First-principles data

Co2Al5 (No. 194) by DFT-PBE -> volume per atom 13.8 Å3/atom [experiment: volume 13.67 Å³/atom (diffraction)]
MgBi2O5 (No. 63) by DFT-PBEsol -> volume per atom 15.5 Å3/atom
WReS2Se2 (No. 187) by PBE+D3(BJ) -> volume per atom 18.8 Å3/atom
TaTiRu2Rh2Co2 (No. 47), under biaxial strain of +2.4% in the (001) plane by DFT-PBEsol -> volume per atom 13.5 Å3/atom
Ge2ZrTiO6 (No. 160) by DFT-PBE -> volume per atom 13.6 Å3/atom
Li2CdSiSe4 (I-4) by PBEsol+D3(BJ) -> volume per atom 22.9 Å3/atom
In2GaSb3 (I-4m2), +1% biaxial strain in the (001) plane by DFT-PBE -> volume per atom 34.6 Å3/atom
WTa2 (No. 164) by DFT (LDA) -> volume per atom 16.5 Å3/atom